Calculated properties

At the PET-MAD-S 1.6 (machine-learned potential) level, WTiC2 (space group Pmm2) shows a bulk modulus of 272 GPa.

According to Stillinger-Weber (force field), ordered Hg0.8Zn0.2S0.4Te0.6 (space group R3m) has a modulus of rigidity (Hill average) of 16.70 GPa, a VRH-averaged elastic modulus E of 45.13 GPa, an elastic stiffness c11 of 71.80 GPa, an elastic stiffness c12 of 39.07 GPa, an elastic stiffness c13 of 38.22 GPa and an elastic stiffness c33 of 81.66 GPa.

At the PBEsol level, BaPbZr2O6 (space group Cm) shows a formation energy of -2.96 eV per atom.

According to r2SCAN, NaFeO2 (space group R-3m) has a largest single-site spin moment (m_max) of 3.852 μ_B. Experimentally, NaFeO2 (β, Pna21) has an ordered moment of 4.2 μB (for Fe, 290 K).

At the PBEsol level, YP (space group Fm-3m) shows an atomic volume of 22.0 Å^3/atom. Experiment gives YP (Fm-3m) a volume of 22.69 Å³/atom (diffraction).

According to PBE+D3(BJ), Cd3S2Se (space group I-4m2) has an elastic stiffness c33 of 65.94 GPa, an elastic stiffness c44 of 22.18 GPa, a VRH Poisson's ratio of 0.377, a longitudinal sound velocity vl (polycrystalline) of 3.887 km/s, an aggregate shear-wave velocity VS of 1.726 km/s and a Debye temperature (elastic) of 194.6 K.

According to PBE, ScTaO4 (space group P21/c) (-3.6% biaxial strain in the (001) plane) has a longest center-to-vertex distance in the Sc coordination polyhedron of 2.265 Å and a lattice strain Δd/d0 of the (001) planes of 3.843 %.

According to PBE, BaCd2P2 (space group P-3m1) (+1.6% biaxial strain in the (0001) plane, other dimensions held) (remark: doubtful) has an ε(0) of 26.3.

According to PBE+D3(BJ), 3R-MoS2 (space group R3m) (+2.25% biaxial strain in the (0001) plane, other dimensions held) (remark: without LO-TO splitting) has a maximum zone-center phonon frequency (no LO-TO splitting) of 452 cm-1. Measurements on unstrained MoS2 (P63/mmc) find a highest zone-centre phonon of 470 cm⁻¹ (300 K, infrared reflectivity).

According to MACE-MPA-0 (machine-learned potential), Ba2LaCu2InO7 (space group Pmm2) has a bulk modulus of 89 GPa.

At the HSE06 level, ordered ZnIn0.5Al1.5O4 (space group R-3m) (at 4 GPa) shows a theoretical lowest direct bandgap of 4.853 eV.

At the MACE-MPA-0+D3(BJ) (machine-learned potential) level, bismoclite (BiOCl) (+3% uniaxial strain along [110]) shows a total energy per atom referenced to zero strain of 6.646 meV atom⁻¹ and a uniaxial stress (tension positive) of 3.826 GPa.

According to PBE, CsPbSnF5 (space group Fmmm) has a theoretical lowest direct bandgap of 3.342 eV.

According to PBEsol, Ru3PtNi3Ge4 (space group P3m1) has an atomic volume of 13.7 Å^3/atom.

According to PET-MAD-S 1.6+D3(BJ) (machine-learned potential), ordered Sn1.5Si1.5N4 (space group P-6) has an atomic volume of 13.0 Å^3/atom.

At the PBE level, Zr2TiN3 (space group P2/m) shows a unit-cell parameter a of 5.512 Å, a b of 3.179 Å, a lattice constant c of 7.793 Å, a D_calc of 6.623 g/cc, an average nearest-neighbor distance ⟨dNN⟩ of 2.211 Å and a conventional unit-cell parameter β of 90.07 °.